compound, space group, functional, electronic density of states near the Fermi level (within about 0.2 eV) [states/eV per atom], ⟨v_F⟩ [10⁵ m/s], VRH shear modulus G [GPa], Young's modulus (Voigt–Reuss–Hill average) [GPa], single-crystal elastic constant C11 [GPa], single-crystal elastic constant C12 [GPa], measured
HfTaC2, P4/mmm, GGA-PBE, 0.272, 7.960, 206.2, 497.6, 545.1, 183.1, "HfTaC2 (alloy, Fm-3m): Young's modulus = 559.3 GPa"